Formula, Space group, System, Functional, Remark, Result, experiment
C15 TaV2, -, -, rMS-RPBEl, -, formation energy per atom -0.1 eV per atom, -
rhombohedral Ba1 O8 S2 Sr1, "R-3, No. 148", at 15 GPa, HSE06, -, a 4.943 angstrom; c lattice constant 20.63 angstrom; density 4.760 g/cm^3; average nearest-neighbor distance 1.644 angstrom; shortest Ba nearest-neighbour distance 2.647 angstrom; largest Ba–ligand distance in the first coordination shell 2.858 angstrom, -
monoclinic Ag1 Ba1 I3, "C2/m, No. 12", -, r2SCAN+D4, -, mean clamped-ion dielectric constant 4.110; direction-averaged n(0) 2.027, -
LiNa2BN2, I4/mmm, -, WC, -, calculated smallest direct gap 1.385 eV, -
cubic Ru2 Sc1 Zr1, "Fm-3m, No. 225", -, SevenNet-l3i5 (machine-learned potential), -, mean atomic volume 17 Å3/atom, -
rhombohedral Ge4 Mn1 S2 Se3, "R3m, No. 160", -, HSE06, not the ground state, magnetic moment 0.5 μ_B/atom, -
tetragonal Hf1 O4 Si1, "I41/amd, No. 141", +1.5% biaxial strain in the (001) plane, PET-OMat-S+D3(BJ) (machine-learned potential), -, direction-averaged lattice contribution to the thermal conductivity at 300 K 16.52 W/(m K); in-plane (⊥ c) lattice thermal conductivity at 300 K 15.09 W/(m K); lattice thermal conductivity parallel to c (300 K) 19.39 W/(m K); isotropic average of the lattice thermal conductivity tensor at 300 K in the absence of isotopic disorder 16.63 W/(m K), "unstrained Hf1 O4 Si1 (I41/amd): thermal conductivity 13.3 W/(m K) (polycrystal, 97.6% dense, 303 K, laser flash and hot disk), thermal conductivity 11 W/(m K) (polycrystal, 295 K)"
Ta7Pt, I4/mmm, -, PET-MAD-S 1.6 (machine-learned potential), without LO-TO splitting, ω_max(Γ) 166 cm-1, -
trigonal Al4 Ga3 N8 Sc1, "P3m1, No. 156", -, LDA, -, mean atomic volume 11 Å3/atom, -
trigonal Cd3 S2 Te2 Zn1, "P3m1, No. 156", at 6 GPa, HSE06, -, a 4.176 angstrom; c lattice constant 13.78 angstrom; density 5.763 g/cm^3; average nearest-neighbor distance 2.475 angstrom; shortest Te nearest-neighbour distance 2.575 angstrom; largest Te–ligand distance in the first coordination shell 2.748 angstrom, -
orthorhombic Au2 Rb2 S1 Se3, "Amm2, No. 38", -, PBEsol, -, mean clamped-ion dielectric constant 7.337; direction-averaged n(0) 2.709, -
SrCaZr2O6, Imm2, -, HSE03+SOC, -, K0 164 GPa, -